| Formula | Space group | System | Method | Remark | Result | observed |
|---|---|---|---|---|---|---|
| hcp Al | - | - | revPBE | - | elastic Debye temperature 391.8 K | Al (3-layer polytype, Fm-3m): Debye temperature = 394 K (calorimetric, Debye curve fitted where Cm = half of 3R) |
| tetragonal Li₃Ag | #139 | - | DFT-PBE | doubtful | mean Fermi velocity 7.697 10⁵ m/s | - |
| rhombohedral InAlO₃ | #161 | biaxially strained by +0.5% in the (11-20) plane | DFT-PBEsol | - | hole mass (harmonic mean over directions) 2.588 m_e; energy relative to the unstrained cell 0.415 meV/atom; mean in-plane stress, positive in tension 1.607 GPa | - |
| hexagonal RuCuAl₆ | #187 | - | DFT (LDA) | - | formation energy -0.3 eV/atom | - |
| Al3As2Sb | Imm2 | +0.8% uniaxial strain along [100] | PET-MAD-S 1.6+D3(BJ) (machine-learned potential) | without LO-TO splitting | highest zone-center phonon frequency 354 cm-1 | - |
| tetragonal Sn₂ZrTiO₆ | #99 | - | rSCAN | doubtful | mean electron effective mass 1.29 m_e | - |
| cubic antiperovskite Ca₃SnO | - | - | PET-MAD-S 1.6 (machine-learned potential) | - | volume 22 Å³/atom | volume = 22.59 Å³/atom (diffraction) |
| ε-InSe | P-6m2 | -2.4% biaxial strain in the (0001) plane | GW (G₀W₀@PBE) | - | calculated smallest direct gap 1.350 eV | unstrained InSe (P-6m2): band gap = 1.31 eV (4 K, near-band-edge photoluminescence peak) |
| MnFeNi6 | P4/mmm | - | MACE-MPA-0 (machine-learned potential) | - | volume 11 Å³/atom | - |
| calcite-type MnCO₃ | - | - | DFT (LDA) | not the ground state | calculated band gap 1.2 eV | - |
| trigonal Al₄TeSeS₂ | #156 | at the lattice parameters of Ga₄TeSeS₂ | rVV10 | - | elastic constant C33 44.67 GPa; elastic constant C44 11.55 GPa; Poisson's ratio (Hill average) 0.262 | - |
| orthorhombic CoNiB | #46 | biaxially strained by -0.5% in the (001) plane | DFT-PBE | - | density of states within about 0.2 eV of the Fermi level 1.059 states/eV per atom; spin polarisation near the Fermi level -39.02 %; largest spin moment on one atom 0.481 μB; energy relative to the unstrained cell 0.527 meV/atom; mean in-plane stress, positive in tension -1.986 GPa | - |